Calculated properties

Formula; Symmetry; Case; Functional; Remark; Result; observed
Pt2Sn3; No. 194; point defect Ru_Sn (10-fold site), 16.7% Ru; revTPSS; -; density of states within about 0.4 eV of the Fermi energy 0.618 states/eV per atom; -
CdSiP2; I-42d; Be substituting for Cd, 1 in 8; PBEsol; -; "theoretical largest spacing between adjacent energy levels near the Fermi level 1.126 eV; theoretical ε(lowest unoccupied) − ε(highest occupied) 1.126 eV"; undoped CdSiP2 (chalcopyrite, I-42d): band gap = 2.34 eV (single crystal, 300 K, optical absorption edge)
CdAl4Sb4S; R3m; (11-20) surface, 6.5 Å film; WC; -; theoretical E_g^dir 0.359 eV; -
B19′ TiPd; -; -; r²SCAN; -; "length of lattice vector a 2.782 angstrom; lattice parameter b 4.549 angstrom; lattice constant c 4.895 angstrom; ρ_calc 8.288 g/cm^3; ⟨d_NN⟩ 2.689 angstrom; lattice parameter β (conventional cell) 93.75 degrees"; -
MgInAl(1 0 0) surface; No. 129; 6.2 Å film; HSE06; doubtful; vacuum work function 3.92 eV; -
Ti4In3; -; (0001) film, about 12 Å thick ({0001} on the underlying hexagonal axes); PBEsol; -; vacuum work function 4.36 eV; -
Ca2WO5(0 0 1) surface; No. 5; 16.1 Å film; r²SCAN; -; electron affinity χ 1.69 eV; -
Nb10C7; No. 12; -; r²SCAN; -; density of states within about 0.4 eV of the Fermi energy 0.413 states/eV per atom; -